Simulation summary

compound  symmetry  case  method  remark  result  observed
MgCdHg2Te4  I-42m  -  r2SCAN meta-GGA  doubtful: two programs disagree under PBEsol  direction-averaged lattice contribution to the thermal conductivity at 300 K 0.987 W/(m·K); phonon thermal conductivity perpendicular to the c-axis at 300 K 1.084 W/(m·K); lattice thermal conductivity κ_L along c at 300 K 0.794 W/(m·K); isotropic average of the lattice thermal conductivity tensor at 300 K in the absence of isotopic disorder 0.992 W/(m·K)  -
InAl3P3As  Pmm2  (001)-plane biaxial strain: +0.75%  HISS  -  calculated minimum direct band gap 2.498 eV  -
Ba4Ge3O10  I4/mmm  [110] axis strained uniaxially by +1.5%  PET-MAD-S 1.6+D3(BJ) (machine-learned potential)  -  volume 13 Å³ per atom  -
BaSr2In3Sn3H3  R3  -  PBE0+SOC  -  modulus of rigidity (Hill average) 27.37 GPa; E_VRH 66.31 GPa; maximum zone-centre vibrational frequency of the computational cell 1129 cm-1; enthalpy of mixing ΔH_mix from the P3m1 end members BaInSnH and SrInSnH 0.207 meV atom⁻¹; Poisson's ratio from the Hill-averaged bulk and shear moduli 0.212; polycrystalline longitudinal elastic wave velocity v_l 3.673 km s⁻¹  -
α-copper gallium oxide  -  -  r2SCAN-L  -  formation energy from the elements -1.5 eV/atom  -
Cd2MgTe3  Imm2  -  DD-r2SCANH  -  calculated E_g 2.5 eV  -
2H-WTe2  P63/mmc  +0.8% biaxial strain in the (0001) plane  GW (G₀W₀@HSE06)  -  calculated E_g 1.2 eV  WTe2 (6-layer polytype, Pmn21): band gap 0.03 eV (film, doped, 2 layers, 10 K, ARPES)
K3AgTe  P63/m  -  HSE06 hybrid DFT  -  volume 41 Å³ per atom  -
Zr3Ti3Ge2As  P-62m  -1% biaxial strain in the (0001) plane  HISS  -  volume 17 Å³ per atom  -
MgCd2Hg2S5  Imm2  -  HSE06 hybrid DFT  -  calculated E_g 1.5 eV  -
ZrTiSe2Te2  P3m1  -  HSE06+D3(BJ)  -  DOS within ~0.2 eV of E_F 0.218 states/eV per atom; modulus of rigidity (Hill average) 30.50 GPa; E_VRH 72.84 GPa; single-crystal elastic constant C11 96.09 GPa; single-crystal elastic constant C12 16.67 GPa; single-crystal elastic constant C13 17.43 GPa  -
tin telluride  R3m  -  DFT-LDA  -  maximum zone-centre vibrational frequency of the computational cell 90.80 cm-1  -